Computed values

With DFT-PBEsol, we obtain for NdN (Fm-3m) (remark: 4f levels left out) a computed band gap of 0.0 eV. With vdW-DF-cx, we obtain for eta-TiNi3 (P63/mmc) a lattice constant a of 5.042 Å and a lattice constant c of 8.232 Å. Experimentally, it has a = 5.109, c = 8.319 Å (D0_24, 74.77 at.% Ni). Calculations on monoclinic KBaB5O9 (#14) with B3LYP yield a lattice constant a of 6.741 Å, a lattice constant b of 14.709 Å, a lattice constant c of 8.678 Å and a cell angle β of 104.52 degrees. Calculations on double perovskite Cs2NaFeCl6 (Fm-3m) with vdW-DF2 (remark: in its own antiferromagnetic order) yield a net moment of 0.0 μB per atom. Calculations on C15 HfV2 (#227) with BLYP yield a net moment of 0.0 μB per atom. Calculations on OsO2 (P42/mnm) with r2SCAN, corrected for spin-orbit coupling yield a computed band gap of 0.0 eV. Calculations on perovskite YTiO3 (Pnma) with r2SCANh yield a computed band gap of 1.4 eV. Experiment gives YTiO3 (Pnma) a band gap of 1.0 eV (orthorhombic perovskite, Mott gap). With rev-vdW-DF2, we obtain for YMnO3 (P63cm) a lattice constant a of 6.099 Å and a lattice constant c of 11.480 Å. In experiments on it, a = 6.142, c = 11.401 Å (hexagonal ferroelectric, 293 K, powder neutron diffraction).